First-principles data

Q: What does HSE give for Ba3Ti2O7 [Fmm2]?
A: The calculated minimum direct band gap is 4.03 eV.

Q: What does HSE give for Mg3CdS4 [P-43m]?
A: The calculated minimum direct band gap is 3.77 eV.

Task: estimate the r2SCAN+U+rVV10 result for CoThCl6 [C2/c, #15].
Answer: calculated minimum direct band gap 3.36 eV

Task: estimate the HSE result for AlVBO4 [Imma].
Answer: calculated minimum direct band gap 3.27 eV

Q: What does HSE give for BaMn2N2 [I4/mmm, #139]?
A: The calculated minimum direct band gap is 1.53 eV and the density is 6.07 g/cm3.

Task: estimate the r2SCAN+U result for TiTcO4 [P-421m, #113].
Answer: calculated minimum direct band gap 1.09 eV

Task: estimate the r²SCAN result for ZnAt2 [P-3m1, #164].
Answer: calculated minimum direct band gap 1.99 eV

Q: What does HSE give for K3SmSb2 [Ia-3, #206] (remark: 4f levels left out)?
A: The calculated minimum direct band gap is 1.98 eV and the calculated band-gap energy (incl. SOC) is 1.89 eV.

Q: What does HSE give for ZnS2 [P63/mmc, #194]?
A: The calculated minimum direct band gap is 1.05 eV.

Task: estimate the HSE result for rutile-type MgH2.
Answer: calculated minimum direct band gap 5.79 eV

Q: What does HSE give for MgGeO3 [C2/m, #12]?
A: The calculated minimum direct band gap is 5.52 eV.
Experiment gives MgGeO3 (Pbca) an optical gap of 5.68 eV (polycrystal, 295 K, diffuse reflectance).

Task: estimate the r2SCAN+rVV10 result for MgIrAs2Se6 [P21, #4].
Answer: calculated minimum direct band gap 0.82 eV